Computed values

triclinic C12H11N3O3 (P-1, No. 2) / r2SCAN+rVV10 / electrons per atom (filled shells, N 2p) 2.9 / band centre from the valence band top (filled shells, N 2p) -5.26 eV
Rh2Ir3S8 (C2/m) / DFT (r2SCAN) / calculated band gap 0.00 eV
EuHfO3 (Imma) / DFT (r2SCAN) / hole mass (along c) 34 m_e
monoclinic Ba2CeAg5S6 (C2/m, No. 12) / DFT (r2SCAN) / nearest neighbours (Ag–S) 2.40 Å / nearest neighbours (Ce–S) 2.87 Å / nearest neighbours (Ba–S) 3.19 Å
langbeinite K2Ni2(SO4)3 / r2SCAN+U shifted to the HSE06 gap / refractive index at long wavelengths 1.63 / electronic permittivity 2.67 / refractive index at 589 nm 1.65 / Abbe number 68 / onset of direct absorption at 1 per μm 5.63 eV / calculated onset above band gap 0.09 eV; vs observed: refractive index 1.62 (powder, at 589 nm, grain immersion)
tetragonal La2MgRh4Bi3 (P-4m2, No. 115) / DFT (r2SCAN) / mean Bader charge (La) 1.55 e / mean Bader charge (Mg) 1.51 e / mean Bader charge (Rh) -1.02 e / mean Bader charge (Bi) -0.18 e
orthorhombic Fe2CoSi (Pmmm, No. 47) / DFT (r2SCAN) / net magnetic moment 1.43 μB/atom; vs observed: Fe2CoSi (inverse Heusler Xa (Hg2CuTi type), F-43m): saturation moment per atom 1.248 μB
BaOsCl6 (R-3m) / r2SCAN+rVV10 / electron density of states mass 10 m_e / effective density of conduction states at 300 K 8e+20 per cm³ / distance to the next conduction band of its spin 0.00 eV / hole mass 37 m_e / hole density of states mass 21 m_e / effective density of valence states at 300 K 2.5e+21 per cm³